Formula, Symmetry, System, Method, Remark, Result, experimental value
YInO₃, R3̄, -, r²SCAN, -, V/N 13.6 Å³/atom, YInO3 (P63cm): volume 13.86 Å³/atom (diffraction)
TiReSi, P6̄2m, -, isotropic Eliashberg theory in PBEsol, -, superconducting T_c within the isotropic approximation to Eliashberg theory 0.0 K, -
CaTaN₂, Fd3̄m, -, r²SCAN, -, energy width ΔE of the transparent range above the lowest plasmon resonance 0.00 eV; energy width of the hyperbolic regime 0.00 eV; chroma in the L*a*b* color space 39; lightness in CIE L*a*b* colour space 54; a* (redness/greenness) 37; color coordinate b* 11, -
MnZrN₂, P2/c, -, r²SCAN, -, ρ_calc 6.19 g/cm3; formation energy with respect to competing phases 60 meV/atom; cohesive energy of the solid 5.86 eV per atom, -
Sc₂AlSi₃, Amm2, -, GGA-PBEsol, -, ρ_calc 3.40 g/cm3; DOS(E_F) 0.37 per eV per atom, -
K2PtI6, Fm-3m, -, r2SCAN+rVV10, -, V/N 38.1 Å³/atom, K2PtI6 (P4/mnc): volume 37.90 Å³/atom (diffraction)
K₂BeGeSe₄, I4̄2m, -, r2SCAN+rVV10, -, V/N 24.4 Å³/atom, -
K₂Se₃, Cmc2₁, -, DD-r2SCANH with spin-orbit coupling, -, calculated E_g 1.89 eV, -
LiTiPd₂, Fm3̄m, -, r²SCAN, -, energy width of the hyperbolic regime 0.00 eV; chroma in the L*a*b* color space 4; lightness in CIE L*a*b* colour space 78; a* (redness/greenness) -4; color coordinate b* 0.00; plasma energy (minimum over polarisation directions) 5.57 eV, -
Li₂PtP, P6₃/mmc, "wavelength: 633, thickness: 10", "r2SCAN, from the optical spectrum", -, Drude plasma energy ħω_p 5.79 eV, -
ThSi₂, I4₁/amd, -, GGA-PBEsol, -, logarithmic average phonon frequency ω_log 18.6 meV; London magnetic penetration depth of the defect-free crystal 44 nm; clean-limit coherence length 167 nm; Fermi-surface variation of the superconducting energy gap Δ 34 %; electron–phonon coupling constant times mean square phonon energy 417 meV², -
NaDyPb₂, P4/mmm, -, "PET-OMat, quasi-harmonic to first order (on a structure that the potential relaxed and DFT didn't)", -, "average linear thermal expansion coefficient at room temperature (machine-learning potential) 34.2 ppm/K; average Grüneisen parameter at room temperature from a machine-learning potential 2.24; linear thermal expansion coefficient along the a axis at room temperature from a machine-learning potential 58.0 ppm/K; α_b (300 K, MLIP) 58.0 ppm/K; thermal expansion coefficient along the c axis at room temperature from a machine-learned potential -13.3 ppm/K", -
K₂Te₃, Immm, -, "r2SCAN+rVV10 with independent particles and HSE06's gap, where absorption reaches 1 per μm", "by direct transitions alone, 0.47 eV above the indirect gap", optical absorption edge taken at α = 1 μm⁻¹ 1.75 eV, -
Cs₃CdI₅, I4/mcm, -, r2SCAN+rVV10, -, formation energy per atom -1.45 eV per atom, -
Sr₇Ag₃, P6₃mc, -, r²SCAN, -, V/N 40.7 Å³/atom, -
aragonite-type NdBO₃, -, -, r²SCAN, -, ρ_calc 5.74 g/cm3; formation energy with respect to competing phases -82 meV/atom, -
LiAgB₂, R3m, temperature: 800, PET-OMAD, -, mean linear thermal expansion coefficient from 300 to 800 K by molecular dynamics with a universal interatomic potential 18.9 ppm/K; difference between the highest and lowest axial thermal expansion coefficients over 300–800 K from molecular dynamics with a universal machine-learning potential 32.8 ppm/K, -
Cr₃Zn₂C, P4₁32, -, r²SCAN, -, ρ_calc 6.86 g/cm3; formation energy with respect to competing phases 47 meV/atom; cohesive energy of the solid 3.51 eV per atom; DOS(E_F) 0.43 per eV per atom, -
MnP-type PdSn, -, -, r²SCAN, -, energy width of the hyperbolic regime 0.00 eV; chroma in the L*a*b* color space 1; lightness in CIE L*a*b* colour space 82; a* (redness/greenness) 0.00; color coordinate b* 1; plasma energy (minimum over polarisation directions) 4.76 eV, -
LiPd₅P, P4/mmm, -, "phonons alone in PBEsol, at 300 K", -, 300 K mean free path of conduction electrons 11.3 nm, -
LuSnSbO₆, P312, -, HSE, -, formation energy per atom -2.16 eV per atom, -
RaSbO₃, Fm3̄m, -, "r2SCAN, of the electrons alone, at long wavelengths", -, optical anisotropy Δn 0.000; real part of the refractive index 2.466, -
CuMg2I2Br3, P21/m, -, HSE, -, calculated lowest direct bandgap 3.35 eV, -
Pb(OH)₂, C2/c, -, r2SCAN+rVV10, -, calculated lowest direct bandgap 3.27 eV, -
NaTlSi2O5, P21/c, temperature: 300, "Boltzmann equation in PET-MAD, on a structure that the potential relaxed and DFT didn't", -, "directionally averaged lattice contribution to the thermal conductivity at room temperature (MLFF + BTE) 1.47 W/m·K; lattice thermal conductivity (LTC) along the highest-LTC direction, MLFF-based BTE, 300 K 1.95 W/m·K; phonon thermal conductivity κ_ph in the direction where it is lowest, from the Boltzmann equation with an ML potential at room temperature 0.63 W/m·K; κ_ph anisotropy ratio (max/min, 300 K, MLFF + BTE) 3.08; κ_L,avg (300 K, isotopically pure, BTE, MLIP) 1.47 W/m·K; average fractional linewidth Γ/ω at room temperature from the phonon BTE with an ML potential 4.7 %", -
BiSbSe2S, R3m, -, r2SCAN+rVV10, -, net magnetic moment μ 0.00 μ_B/atom, -
Ba₂CuO₂Br, R3̄m, -, HSE, -, calculated lowest direct bandgap 3.86 eV, -
PdHf2Se6, C2/m, -, r2SCAN+rVV10, -, formation energy per atom -0.99 eV per atom, -
CsCl-type VTc, -, -, r²SCAN, -, "ρ_ph(300 K) along the best-conducting direction (r2SCAN) 6.05 μΩ-cm; maximum-to-minimum directional resistivity ratio from the r²SCAN functional 1; phonon-limited resistivity at 77 K from the Ziman formula (r2SCAN) 0.54 μΩ-cm; phonon-limited (1/ρ)(dρ/dT) at room temperature from r2SCAN 0.40 % per K; electron transport lifetime τ_tr at room temperature (Drude model, r2SCAN) 27.3 fs; ħω_p (r²SCAN) 5.44 eV", -
beta-BaZrF₆, -, -, HSE, -, calculated E_g 8.72 eV, -
LaOs, P6₃/mmc, -, r²SCAN, -, net magnetic moment μ 0.00 μ_B/atom, -
BaCaPd, I4mm, -, GGA-PBEsol, -, net magnetic moment μ 0.00 μ_B/atom, -